## AlO (Imm2), on the lattice of GaO
PBEsol results
avg. NN distance r_NN: 1.834 Å
average distance from the Al site to its 3 nearest neighbors: 1.850 Å

## ZrTaNb2N4 (P3m1)
PBEsol results
bulk modulus B: 325 GPa

## Rb₂CsSbF₆ (R3)
CAM-B3LYP results
remark: without LO-TO splitting
ω_max(Γ): 468 cm-1

## 2H-carborundum
PBEsol+D3 results
cell volume per atom: 10.3 Å³ per atom
expt.: volume 10.34 Å³/atom (diffraction)

## dibarium silicate (Fddd)
r²SCANh results
cell volume per atom: 17.4 Å³ per atom
expt.: Ba2SiO4 (Pnma): volume 15.84 Å³/atom (diffraction)

## Zn₄Ni₂Y (I4/mmm)
WC results
cell volume per atom: 14.0 Å³ per atom

## Hf₂FeLiO₆ (R3)
MACE-MPA-0 (machine-learned potential) results
bulk modulus B: 125 GPa

## Sc₂Ca₂O₅ (C2/m)
LMBJ results
remark: doubtful
harmonic average of the effective mass of holes over crystal directions: 1.621 m0